DFT results

Task: estimate the PBE result for Sr₂RuNbO₆ (I4/m, tetragonal) ((001) biaxial strain, ε = -1%).
Answer: lattice parameter a 5.590 Å, cell length c 8.102 Å, volumetric mass density 6.104 g/cm³, average distance from each atom to its closest neighbor 2.121 Å, shortest Ru–X distance (X in the first shell) 2.012 Å and longest Ru–neighbour distance in the first coordination sphere 2.044 Å

Q: What does r2SCAN give for K₂TaNbO₆ (R3m, rhombohedral) ((112̄0) biaxial strain, ε = -3%)?
A: The lattice parameter a is 5.567 Å, the cell length c is 13.48 Å, the volumetric mass density is 6.018 g/cm³, the average distance from each atom to its closest neighbor is 2.074 Å, the shortest K–X distance (X in the first shell) is 2.667 Å and the longest K–neighbour distance in the first coordination sphere is 2.893 Å.

Task: estimate the PBEsol result for a sheet of BiSb3Se2Te4.
Answer: lattice parameter a 4.174 Å, lattice parameter b 7.242 Å, average distance from each atom to its closest neighbor 2.963 Å, thickness between the outermost atoms 7.090 Å, shortest Se–X distance (X in the first shell) 2.983 Å and longest Se–neighbour distance in the first coordination sphere 3.034 Å

Q: What does PBE give for KTl2Bi (Fm-3m)?
A: The lattice parameter a is 8.153 Å, the volumetric mass density is 8.049 g/cm³ and the average distance from each atom to its closest neighbor is 3.530 Å.

Task: estimate the PBE+U result for CaCoP2O7 (P-1).
Answer: lattice parameter a 6.371 Å, lattice parameter b 6.595 Å and cell length c 6.975 Å

Task: estimate the PBEsol result for SnS (Pnma, orthorhombic) (-1% strain applied along the [001] axis).
Answer: lattice parameter a 11.14 Å, lattice parameter b 4.002 Å, cell length c 4.184 Å, volumetric mass density 5.368 g/cm³, average distance from each atom to its closest neighbor 2.625 Å and shortest Sn–X distance (X in the first shell) 2.625 Å
In experiments on SnS (Pnma), a = 11.19, b = 3.98, c = 4.33 Å (295 K, synchrotron powder XRD, on the paper's own axes). In experiments on unstrained SnS (Pnma), the density is 5.08 g/cm³ (288 to 298 K).

Q: What does PBE give for Ge3Si3N8 (C2)?
A: The lattice parameter a is 9.462 Å, the lattice parameter b is 6.709 Å, the cell length c is 6.644 Å, the volumetric mass density is 4.567 g/cm³, the average distance from each atom to its closest neighbor is 1.779 Å and the conventional unit cell angle β is 134.4 °.

Task: estimate the PBE+D3(BJ) result for BiSb3S2Te4 (R3m).
Answer: lattice parameter a 4.179 Å, cell length c 57.65 Å, volumetric mass density 6.563 g/cm³, average distance from each atom to its closest neighbor 2.920 Å, shortest S–X distance (X in the first shell) 2.728 Å and longest S–neighbour distance in the first coordination sphere 2.774 Å